LAK gives tetragonal SeTl (I4/mcm) a volume of 32.0 Å³ per atom. When it is measured, the volume is 28.02 Å³/atom (diffraction).
BEEF-vdW, Reuss's bound, as under hydrostatic pressure gives matlockite-type BrFPb a bulk modulus of 11 GPa.
r2SCAN+D3 predicts that TbIG (Fe$_{5}$O$_{12}$Tb$_{3}$) has an elastic constant C33 of 277 GPa, an elastic constant C44 of 75.3 GPa and an elastic constant C66 of 75.3 GPa.
B3LYP predicts that NaCl-type AsTm has a volume of 24.3 Å³ per atom. When it is measured, the volume is 23.28 Å³/atom (diffraction).
r2SCAN meta-GGA gives C15 ZrZn2 (Fd-3m) a net moment of 0.38 μB per atom. In experiments on it, the saturation moment per atom is 0.0567 μB.
PBE+D3 gives Ge$_{3}$V$_{5}$ (I4/mcm) a volume of 13.3 Å³ per atom. In the lab, Ge3V5 (P63/mcm) shows a volume of 14.23 Å³/atom (diffraction).
r2SCAN0 predicts that wolframite-type MgMoO$_{4}$ has a static permittivity of 13.8. Experiment gives MgMoO4 (C2/m) a static permittivity of 7.07 (ceramic, microwave frequency).
an optimally tuned hybrid with spin-orbit coupling predicts that BaIn$_{2}$La$_{2}$S$_{7}$ (Pbam) (based on the r2SCAN crystal structure) has a calculated band gap of 2.65 eV.
BLYP predicts that FePS$_{3}$ (C2/m) (remark: it relaxed far from the starting structure) has a spin moment of Fe of 3.31 μB. As measured, it has an ordered moment of 4.52 μB (monoclinic layered, single crystal, for Fe, 2 K, single-crystal neutron diffraction).
r2SCAN meta-GGA gives B$_{5}$CdK$_{3}$O$_{10}$ (P2$_{1}$/c) a cohesive energy of 5.69 eV per atom.
DFT (PBE) predicts that alpha-Sn (Fd-3m) (remark: the same as without the splitting, since it has no polar mode) has a highest phonon at Γ with LO-TO splitting of 172 cm⁻¹. In experiments on it, the zone-centre LO phonon is 6 THz, or 200 cm⁻¹ (α (diamond type)).
r2SCAN meta-GGA gives FeGe$_{3}$K$_{2}$Se$_{8}$ (P2$_{1}$) a lattice constant a of 7.475 Å, a lattice constant b of 12.629 Å, a lattice constant c of 17.711 Å and a cell angle β of 97.24 degrees.
AM05 predicts that α-GeS has a volume of 20.0 Å³ per atom. In experiments on it, the volume is 20.54 Å³/atom (diffraction).
r2SCAN+D4 gives orpiment (As$_{2}$S$_{3}$) a longitudinal speed of sound of 3.25 km/s, a transverse speed of sound of 1.93 km/s and a Debye temperature of 200 K. Measurements on As2S3 (amorphous) find a longitudinal speed of sound of 2.5 km/s, a transverse speed of sound of 1.49 km/s (290 K) and a Debye temperature of 450 K (calorimetric, glass, from Cp-T curves up to Tg, ±50 K, heat capacity curves).
optB88-vdW gives alpha-MoSi2 (I4/mmm) a lattice constant a of 3.234 Å and a lattice constant c of 7.895 Å. In experiments on it, a = 3.203, c = 7.855 Å (MoSi2 type).
rev-vdW-DF2 predicts that fluorite CdF2 (Fm-3m) has a longitudinal speed of sound of 4.76 km/s, a transverse speed of sound of 2.18 km/s and a Debye temperature of 302 K. Experimentally, it has a longitudinal speed of sound of 4.838 km/s (fluorite, 295 K, Hill average of single-crystal constants, ultrasonic pulse), a transverse speed of sound of 2.26 km/s (fluorite, 295 K, Hill average of single-crystal constants, ultrasonic pulse) and a Debye temperature of 321.9 K (fluorite, 295 K, from elastic constants, Hill average of single-crystal constants, ultrasonic pulse).
r2SCANh gives grossular (Al$_{2}$Ca$_{3}$O$_{12}$Si$_{3}$) an elastic constant C33 of 333 GPa, an elastic constant C44 of 106 GPa and an elastic constant C66 of 106 GPa. In experiments on it, the C44 is 104.6 GPa (grossular, garnet, single crystal, 298 K, 99 mol% grossular).
optB88-vdW gives RuIn3 (P42/mnm) an energy of formation of -0.12 eV per atom.
BEEF-vdW gives hcp Co (P63/mmc) a bulk modulus of 198 GPa. When Co (P63/mmc) is measured, the bulk modulus is 191.4 GPa (hcp).
mBJ gives Na2ZnSn2S6 (Fdd2) (on the r2SCAN+rVV10 structure) a calculated band gap of 2.78 eV. Experiment gives it a band gap of 2.71 eV (orthorhombic).
DFT-LDA predicts that Cr$_{2}$O$_{3}$ (R-3c) (remark: without LO-TO splitting) has a top optical phonon of 680 cm⁻¹.
r2SCAN+rVV10 predicts that pyrite-type As$_{2}$Pt has a bulk modulus of 159 GPa. As measured, As2Pt (Pa-3) has a bulk modulus of 224 GPa (cubic pyrite, powder, synchrotron X-ray diffraction in diamond anvil cell).
HSE06, corrected for spin-orbit coupling predicts that alpha-B$_{3}$BiO$_{6}$ has an energy of formation of -2.16 eV per atom.
DFT (PBEsol) predicts that Au$_{2}$Hf (I4/mmm) has a lattice constant a of 3.526 Å and a lattice constant c of 8.668 Å. Measurements on Au2Hf (I4/mmm) find a = 3.527, c = 8.663 Å (MoSi2 type).
r2SCAN meta-GGA gives As$_{2}$EuIn$_{2}$ (P6$_{3}$/mmc) a cohesive energy of 3.34 eV per atom.
revTPSS gives zinc-blende GaAs (F-43m) a lattice constant a of 5.675 Å. Experiment gives it a = 5.65 Å (unstrained).
r2SCAN0 gives Nowotny–Juza CdLiP (based on the r2SCAN crystal structure) a calculated band gap of 2.28 eV. In the lab, CdLiP (F-43m) shows a band gap of 1.3 eV (half-Heusler).
rev-vdW-DF2 gives C15 LuFe2 (Fd-3m) a spin moment of Lu of 0.23 μB and a spin moment of Fe of 1.70 μB. In experiments on LuFe2 (Fd-3m), the ordered moment is 1.67 μB (for Fe, polarized neutron scattering).
B3LYP predicts that AuBe5-type Ni$_{5}$Zr (F-43m) has an energy of formation of -0.36 eV per atom. Measurements on it find a formation enthalpy of -210 kJ/mol, or -0.362 eV per atom.
r2SCANh predicts that UO2 (Fm-3m) has a calculated band gap of 1.75 eV. Experiment gives it a band gap of 2.3 eV.
r2SCAN meta-GGA gives rock-salt MgS (Fm-3m) (remark: without LO-TO splitting) a top optical phonon of 236 cm⁻¹. In the lab, it shows a highest zone-centre phonon of 240 cm⁻¹ (infrared spectroscopy).
HSE06 hybrid DFT gives CdCl2-type Cl$_{2}$Fe a calculated band gap of 3.61 eV.